{"compound": "Hf3S5Se", "space_group": "Cm", "method": "r²SCAN+D3(BJ)", "formation energy from the elements [eV atom⁻¹]": -1.8}
{"compound": "SiO2", "space_group": "P6422", "method": "PBE+D3(BJ)", "formation energy from the elements [eV atom⁻¹]": -2.7, "experiment": "SiO2 (alpha, P3121): formation enthalpy -910.94 kJ/mol (298 K)"}
{"compound": "YSc2InN4", "space_group": "P2/m", "method": "GGA-PBEsol", "formation energy from the elements [eV atom⁻¹]": -1.4}
{"compound": "GeLuScTiO6", "space_group": "R3, #146", "method": "optB88-vdW", "formation energy from the elements [eV atom⁻¹]": -3.2}
{"compound": "SbI3Cl7F", "space_group": "P1, #1", "method": "LDA", "remark": "doubtful: it includes the strain energy of another functional's geometry", "formation energy from the elements [eV atom⁻¹]": -0.9}
{"compound": "In5P2AsSb2", "space_group": "Cm, #8", "method": "GGA-PBEsol", "formation energy from the elements [eV atom⁻¹]": -0.1}
{"compound": "SrHfCd4Sb4", "space_group": "P2/m, #10", "method": "MACE-MPA-0 (machine-learned potential)", "remark": "doubtful: it relaxed to a cell whose proportions differ from the given one's by over 8%", "formation energy from the elements [eV atom⁻¹]": -0.2}
{"compound": "RuCoNiAl", "space_group": "F-43m, #216", "method": "GGA-PBEsol", "formation energy from the elements [eV atom⁻¹]": -0.2}
{"compound": "In2Al2PAs3", "space_group": "Cm, #8", "method": "LDA", "remark": "doubtful: it includes the strain energy of another functional's geometry", "formation energy from the elements [eV atom⁻¹]": -0.4}
{"compound": "NbSTe", "space_group": "R3m, #160", "system": "2D sheet, 1 ML", "method": "optB86b-vdW", "remark": "doubtful: it includes the strain energy of another functional's geometry", "formation energy from the elements [eV atom⁻¹]": -0.7}
{"compound": "PbCdTe2", "space_group": "R3m", "system": "sheet, 1 layer", "method": "PET-OMat-S+D3(BJ) (machine-learned potential)", "formation energy from the elements [eV atom⁻¹]": 0.0}
{"compound": "InTe", "space_group": "P-6m2, #187", "method": "r²SCAN+D3(BJ)", "formation energy from the elements [eV atom⁻¹]": -0.5, "experiment": "InTe (I4/mcm): formation enthalpy -71.2 kJ/mol, or -0.369 eV/atom (298.15 K, direct synthesis in a calorimetric bomb)"}
{"compound": "ordered Mg0.5Zn0.5Cl2", "space_group": "C2/m, #12", "system": "2D sheet, 1 ML", "method": "PET-OMat-S+D3(BJ) (machine-learned potential)", "formation energy from the elements [eV atom⁻¹]": -1.7}
{"compound": "NbMoS4", "space_group": "Cm, #8", "system": "2D sheet, 1 ML", "method": "LDA", "remark": "doubtful: it includes the strain energy of another functional's geometry", "formation energy from the elements [eV atom⁻¹]": -1.1}
{"compound": "BiSbSe2Te", "space_group": "R3m", "system": "sheet, 1 layer", "method": "PBEsol+D3(BJ)", "remark": "doubtful: it includes the strain energy of another functional's geometry", "formation energy from the elements [eV atom⁻¹]": -0.1}
{"compound": "ordered Sb2Se1.5Te1.5", "space_group": "Pm, #6", "system": "2D sheet, 1 ML", "method": "MACE-MPA-0+D3(BJ) (machine-learned potential)", "formation energy from the elements [eV atom⁻¹]": -0.1}